Task: estimate the DFT (r2SCAN) result for KReO4 (P21/m).
Answer: average volume per atom 17.8 Å^3/atom
In experiments on KReO4 (I41), the volume is 16.84 Å³/atom (diffraction).

Q: What does PBEsol with the coupling to phonons give for LuCuSn (P6_3mc)?
A: The γ is 1.04 mJ/(mol K²).

Task: estimate the DFT (r2SCAN) result for Nb6PbSb (Pm-3).
Answer: magnetic moment 0.00 Bohr magnetons per atom

Q: What does DFT (r2SCAN) give for YAuSi (P-6m2)?
A: The E_f is -0.91 eV per atom.

Task: estimate the r2SCAN+D4 result for UO2Br2 (Cmmm).
Answer: E_f -2.33 eV per atom
Experimentally, UO2Br2 (phase not stated) has a formation enthalpy of -276.6 kcal/mol (298 K).

Task: estimate the r2SCAN+rVV10 result for CsTlI3 (Cmcm).
Answer: photon-energy span of the optically clear window above the lowest-lying plasmon mode 0.02 eV, spectral width of the hyperbolic region 0.36 eV, chroma 13, lightness L* 52, a* value 4 and yellowness (b*) 12

Q: What does hybrid DFT (HSE06) give for CsSnI3 (Cmmm)?
A: The calculated band gap is 1.55 eV.

Q: What does DFT (r2SCAN) give for AgPbMgF5 (Pm)?
A: The D_calc is 6.20 g/cm³, the energy relative to the most stable decomposition products is 58 meV per atom and the E_coh per atom is 4.11 eV per atom.